Within r²SCAN, Ta₃Ti₃N₄ in P4mm (on the lattice of Ta3W3N4) is found to have a ρ(300 K) of 44.3 μΩ-cm.
hcp metallic rhodium in P6₃/mmc was studied in GGA-PBEsol, where its ρ(300 K) equals 7.9 μΩ-cm. Experiment gives Rh (Fm-3m) a resistivity of 4.3 μΩ cm (polycrystal, 273 K, handbook value).